Calculated properties

Formula  Space group  Case  experiment  Method  Remark  Result
ZnGa2SnN4  I-4  neutral Sn-on-Zn antisite, 40-atom cell  -  HSE06  -  calculated widest gap in the density of states around E$_F$ 1.486 eV; calculated E$_{LUMO}$ − E$_{HOMO}$ 0.204 eV
Rb2RhCo2S4  Fmmm  Ir substituting for Co, 1 in 8  -  evGW0@r²SCAN  -  calculated widest gap in the density of states around E$_F$ 0.787 eV; calculated E$_{LUMO}$ − E$_{HOMO}$ 0.787 eV
Ca2 Nb2 O7  C2/m, #12  Na$_\text{Ca}$ center, 1/6 substitution  undoped Ca2 Nb2 O7 (phase not stated): band gap 4.3 eV (powder)  DD-r²SCANH  -  calculated widest gap in the density of states around E$_F$ 5.437 eV; calculated E$_{LUMO}$ − E$_{HOMO}$ 1.009 eV; net spin magnetization integrated over the cell 1 μ_B; maximum local spin moment 0.327 μ_B
ScClI2  C2/m  S substituting for I, 25% S  -  r²SCAN+D3(BJ)  -  calculated widest gap in the density of states around E$_F$ 1.796 eV; calculated E$_{LUMO}$ − E$_{HOMO}$ 0.000 eV
Bi1 O6 Sc1 Sr2  P2$_1$/c, #14  Hf$_\text{Sc}$ center, 1/4 substitution  -  HSE06  doubtful  calculated widest gap in the density of states around E$_F$ 2.478 eV
Ba2 Bi1 O6 Sb1  R$\bar{3}$, #148  Y$_\text{Ba}$ center, 1/8 substitution  -  HSE06  -  calculated widest gap in the density of states around E$_F$ 2.494 eV; calculated E$_{LUMO}$ − E$_{HOMO}$ 0.000 eV
La2 O6 Sr1 Zr1  R3, #146  Zr-site vanadium, 1/4 substitution  -  r2SCAN  doubtful  calculated widest gap in the density of states around E$_F$ 2.030 eV
HgZn2SSe2  Pm  neutral Hg-on-S antisite (next to 3 Hg and 1 Zn), 24-atom cell  -  PBE0  doubtful  calculated widest gap in the density of states around E$_F$ 0.693 eV; calculated E$_{LUMO}$ − E$_{HOMO}$ 0.693 eV
ordered Ga$_{2.5}$Al$_{0.5}$N$_2$P  P3, #143  -  -  CAM-B3LYP  -  calculated widest gap in the density of states around E$_F$ 4.230 eV; calculated E$_{LUMO}$ − E$_{HOMO}$ 4.230 eV
ordered Sn$_{0.1875}$Si$_{0.3125}$Ge$_{0.5}$  I$\bar{4}$, #82  Ga$_\text{Si}$ center (site 2 of 3), 1/10 substitution  -  HSE06  -  calculated widest gap in the density of states around E$_F$ 0.707 eV; calculated E$_{LUMO}$ − E$_{HOMO}$ 0.000 eV
Fe4 Si3 Ti1  P4/mmm, #123  As$_\text{Si}$ center (site 1 of 3), 1/12 substitution  -  HSE06  -  calculated widest gap in the density of states around E$_F$ 0.929 eV; calculated E$_{LUMO}$ − E$_{HOMO}$ 0.000 eV
Ca1 F6 Zr1  Cmme, #67  -  -  r²SCAN50  -  calculated widest gap in the density of states around E$_F$ 12.81 eV; calculated E$_{LUMO}$ − E$_{HOMO}$ 12.81 eV
Sb2Se2Te  R-3m  Lu substituting for Sb, 1 in 14  -  rVV10  -  calculated widest gap in the density of states around E$_F$ 0.483 eV; calculated E$_{LUMO}$ − E$_{HOMO}$ 0.483 eV
Bi1 O4 Te1  C2, #5  Se$_\text{Bi}$ center (site 3 of 3), 1/4 substitution  -  rMS-RPBEl  -  calculated widest gap in the density of states around E$_F$ 1.103 eV; calculated E$_{LUMO}$ − E$_{HOMO}$ 0.000 eV
ordered Ga$_{0.75}$Al$_{0.25}$P$_{0.5}$Sb$_{0.5}$  Pm, #6  -  -  evGW0@r²SCAN  -  calculated widest gap in the density of states around E$_F$ 0.577 eV; calculated E$_{LUMO}$ − E$_{HOMO}$ 0.577 eV
K2PtAs2  C2/c  -  -  HSE06  -  calculated widest gap in the density of states around E$_F$ 1.051 eV; calculated E$_{LUMO}$ − E$_{HOMO}$ 1.051 eV
ZrTi3O8  P-4m2  -  -  vdW-DF-cx  -  calculated widest gap in the density of states around E$_F$ 2.065 eV; calculated E$_{LUMO}$ − E$_{HOMO}$ 2.065 eV
PbCdS2  P1  neutral Pb vacancy (site 3 of 3), 24-atom cell  -  HSE06  -  calculated widest gap in the density of states around E$_F$ 1.544 eV; calculated E$_{LUMO}$ − E$_{HOMO}$ 0.000 eV
cubic MgO$_2$  -  Pt$_\text{Mg}$ center, 6.25% Pt-doped  MgO2 (Pa-3): optical gap 4.41 eV (nanostructure, UV-Vis absorption)  r2SCAN  doubtful: the cell's symmetry or starting geometry may have kept it from a lower structure  calculated widest gap in the density of states around E$_F$ 1.724 eV; calculated E$_{LUMO}$ − E$_{HOMO}$ 1.724 eV
As2 Ba1 Mg2  I4/mmm, #139  Li$_\text{i}$[0] center, supercell of 45 atoms  -  PBEsol  -  calculated widest gap in the density of states around E$_F$ 0.405 eV; calculated E$_{LUMO}$ − E$_{HOMO}$ 0.000 eV
ordered Mg$_{0.25}$Cd$_{0.25}$Zn$_{0.5}$O  I$\bar{4}$, #82  V$_\text{Mg}$[0] center, supercell of 32 atoms  -  HSE06  -  calculated widest gap in the density of states around E$_F$ 1.587 eV; calculated E$_{LUMO}$ − E$_{HOMO}$ 1.587 eV; net spin magnetization integrated over the cell 2 μ_B; maximum local spin moment 0.472 μ_B
Al3P2As  Cmc21  -  -  r²SCAN+rVV10  -  calculated widest gap in the density of states around E$_F$ 2.120 eV; calculated E$_{LUMO}$ − E$_{HOMO}$ 2.120 eV
ordered CdS$_{0.5}$Se$_{0.5}$  R3m, #160  -  -  HSE06  -  calculated widest gap in the density of states around E$_F$ 1.562 eV; calculated E$_{LUMO}$ − E$_{HOMO}$ 1.562 eV
Ca3STe2  P63/mmc  neutral S vacancy, 36-atom cell  -  DD-RSH-CAM  -  calculated widest gap in the density of states around E$_F$ 1.377 eV; calculated E$_{LUMO}$ − E$_{HOMO}$ 1.332 eV